Calculated properties

[EAM (force field)] (311)-oriented fcc Mg surface, film thickness 6.8 Å: surface energy σ = 0.45 J/m²; vs experiment: Mg (P63/mmc): mean surface energy = 0.79 J/m²
[PBE0@PBE] (010)-oriented SnGe2N4 surface (P2_1/m), film thickness 6.4 Å: theoretical smallest direct gap = 2.243 eV
[r²SCAN] Cd3S2Se (Cm), neutral V_Se defect (site 2 of 2), 36-atom simulation cell, with respect to the elemental phases (remark: doubtful: it includes the strain energy of another functional's geometry): E_form = 2.59 eV
[SevenNet-0 (machine-learned potential)] Tl2TiF6 (P-3m1): formation energy = -2.75 eV/atom
[revPBE] Fe2Ni (P-3m1): net magnetization = 1.90 μB/atom
[PBEsol+D3] (010)-oriented BaNCSCl surface (P2_1/m), film thickness 9.3 Å: theoretical electronic band gap = 4.01 eV
[r²SCAN] Rh5PtB6 (R32): density of electronic states g(E) within roughly 0.4 eV on either side of the Fermi level = 0.215 states/eV per atom
[GGA-PBE] α-PbO2-type SnO2, Ga_Sn defect, substituted fraction x = 1/8: theoretical maximum gap around the Fermi energy = 1.025 eV, theoretical energy separation between the highest filled and lowest empty states = 0.017 eV; vs experiment: SnO2 (Pbcn): band gap = 3.74 eV (film, optical transmission)
[GGA-PBEsol] (001)-oriented rock-salt InTe surface, film thickness 18.5 Å: vacuum work function = 4.34 eV
[GGA-PBEsol] Ti4Nb3Al9 (P4/mmm), neutral Ti-on-Al antisite (next to 8 Al and 4 Ti), 32-atom cell, from the pure elements: E_form = -0.76 eV
[GGA-PBEsol] (100)-oriented GaAl2Sb3 surface (Imm2), film thickness 8.7 Å: ionisation energy = 4.77 eV
[r²SCAN] WMoN2 (P3m1) (remark: doubtful: it includes the strain energy of another functional's geometry): formation energy = -0.38 eV/atom
[GGA-PBEsol] (110)-oriented CsCl-type FeAl surface, film thickness 8.0 Å: vacuum work function = 4.65 eV
[GGA-PBE] (10-10)-oriented WAl5 surface (P6_322), film thickness 4.3 Å: surface energy σ = 1.92 J/m²
[GGA-PBEsol] MnSe (R-3m), neutral Se_i defect, supercell of 28 atoms: total magnetization of the cell = 2 Bohr magnetons, maximum site-projected spin moment = 3.989 Bohr magnetons
[r²SCAN] Mn2V2O7 (C2/m): theoretical energy separation between the highest filled and lowest empty states = 0.157 eV
[r²SCAN] Pd6SiGe2 (P-6) (remark: doubtful: it includes the strain energy of another functional's geometry): formation energy referenced to the P-62m phases of Pd2Ge and Pd2Si = 4.816 meV atom⁻¹
[GGA-PBE] MgO, (110) thin film, around 14 Å in thickness: length of lattice vector a = 3.009 angstrom, unit-cell edge length b = 4.256 angstrom, mean nearest-neighbor separation = 2.075 angstrom, thickness d from the bottommost to the topmost atom = 11.92 angstrom
[r²SCAN+D3(BJ)] Sn2GeSiO8 (P-1): mean atomic volume = 10.1 A^3/atom
[PBE+D3(BJ)] WMoTe4 (Pmn2_1), nanosheet, 1L nanosheet: vacuum work function = 4.42 eV
[GGA-PBEsol] CoAg (P-6m2), (11-20) surface, 6.7 Å film: vacuum work function = 4.40 eV
[r²SCAN] ScInAlN3 (P3m1), neutral N vacancy (next to 3 In and 3 Sc), 24-atom cell: total magnetization of the cell = 1 Bohr magnetons, maximum site-projected spin moment = 0.156 Bohr magnetons
[HSE06@PBE] Si: theoretical maximum gap around the Fermi energy = 1.172 eV, theoretical energy separation between the highest filled and lowest empty states = 1.172 eV; vs experiment: band gap = 1.11 eV (cubic)
[HSEsol] Al2PAs (Pm): theoretical maximum gap around the Fermi energy = 1.914 eV, theoretical energy separation between the highest filled and lowest empty states = 1.914 eV